Computed values

HSE06 run on Zn2SSe (Pmc21, #26) finished: computed band gap = 2.96 eV
PBEsol run on HfTiSi2O8 (I-4, #82) finished: ρ_calc = 6.170 g cm⁻³, mean NN distance = 1.728 Å, unit cell dimension a = 4.645 Å, lattice parameter c = 10.24 Å, mean distance d_avg of the 8 nearest atoms from the Ti site = 2.107 Å
PBE run on CuScSn2O6 (R3, #146), lattice fixed to that of CuAlSn2O6 finished: computed minimum direct band gap = 0.180 eV
EDIP (force field) run on 3C-SiC, +2.4% uniaxial deformation along [001] finished: ΔE vs. the undeformed cell = 5.863 meV per atom, σ (uniaxial, tension positive) = 7.503 GPa
rev-vdW-DF2 run on Ga2AsBr (R3m, #160), biaxial ε∥ = +0.5%, (0001) plane (remark: without LO-TO splitting) finished: maximum zone-center phonon frequency (no LO-TO splitting) = 263 cm⁻¹
HSEsol run on CuF2, nanosheet, biaxially strained in plane by +1.2% finished: magnetic moment per atom = 0.33 μB/atom
PBE run on W2MoCrN4 (P3m1, #156), biaxial ε∥ = +1%, (10-10) plane (remark: doubtful) finished: lattice parameter c = 11.29 Å, ρ_calc = 11.97 g cm⁻³, mean NN distance = 2.133 Å, shortest Cr–X distance (X in the first shell) = 2.054 Å, largest Cr–ligand distance in the first coordination shell = 2.166 Å, ε⊥ (normal to the (10-10) plane) = -0.593 %
PET-MAD-S 1.6 (machine-learned potential) run on YSc4GaN6 (P4mm, #99), pressure: 9 GPa finished: volume per atom = 11.2 Å^3/atom
PBEsol run on MnAs (P63/mmc), started as wurtzite (remark: not the ground state) finished: magnetic moment per atom = 1.57 μB/atom; vs measured: saturation moment per atom = 1.725 μB (hexagonal NiAs-type, 4.2 K)
GFN1-xTB (tight binding) run on WMoS4 (P-6m2), +1.5% biaxial strain in the (0001) plane (remark: doubtful: it relaxed to a cell whose proportions differ from the given one's by over 8%) finished: ΔE vs. the undeformed cell = 5.030 meV per atom, ⟨σ∥⟩ (tension positive) = 3.035 GPa
PBEsol run on Al4O5 (Cmcm, #63), pressure: 2.5 GPa finished: volume per atom = 10.1 Å^3/atom
PET-OMAD-S (machine-learned potential) run on CoNiGe2 (Pmn21, #31), +6.75% shear deformation between [001] and [010] finished: ΔE vs. the undeformed cell = 19.58 meV per atom, stress in shear = 7.264 GPa
PET-OMAD-S+D3(BJ) (machine-learned potential) run on Y2Sc2AlInN6 (P2/m, #10) finished: volume per atom = 11.8 Å^3/atom
PET-OMAD-S (machine-learned potential) run on CuCoTiO4 (Imma, #74) finished: Voigt–Reuss–Hill shear modulus = 55.59 GPa, polycrystalline Young's modulus (Hill) = 151.8 GPa, VRH Poisson's ratio = 0.365, longitudinal sound velocity vl (polycrystalline) = 6.801 km s⁻¹, speed of sound (shear waves, polycrystal) = 3.134 km s⁻¹, θD from elastic constants = 490.9 K
rSCAN run on BaAl2SnO6 (P4/mmm, #123) (remark: doubtful: it includes the strain energy of another functional's geometry) finished: formation energy per atom = -2.52 eV atom⁻¹
PBEsol run on FeSbAsS (P4/nmm, #129) finished: magnetic moment per atom = 0.51 μB/atom
PBE run on In3AlN4 (C2/m, #12) finished: volume per atom = 11.9 Å^3/atom
HSE06@PBE run on In2ClI (Amm2, #38), -1.5% uniaxial deformation along [010] finished: computed minimum direct band gap = 1.703 eV
PBE run on Re2S2SeTe, nanosheet (remark: doubtful) finished: work function Φ = 3.72 eV
GFN1-xTB (tight binding) run on SnGe (Imm2, #44), -1% uniaxial deformation along [010] finished: ΔE vs. the undeformed cell = 0.522 meV per atom, σ (uniaxial, tension positive) = -0.559 GPa
LDA run on O3-NiO2, biaxial ε∥ = +2.4%, (0001) plane finished: volume per atom = 10.4 Å^3/atom
PET-MAD-S 1.6 (machine-learned potential) run on Sc4AlN5 (R-3m) finished: bulk modulus = 210 GPa
PBEsol run on berlinite (AlPO4) (P3221, #154) finished: computed band gap = 5.66 eV; vs measured: AlPO4 (phase not stated): optical gap = 8.1 eV
PBEsol run on Fe2Co2Ni (I4mm, #107), +3.6% shear deformation between [110] and [001] finished: DOS within ~0.2 eV of EF = 1.256 states/eV per atom, spin polarisation in the vicinity of the Fermi level = -73.14 %, maximum local spin moment = 2.550 μ_B, ΔE vs. the undeformed cell = 6.143 meV per atom, stress in shear = 5.055 GPa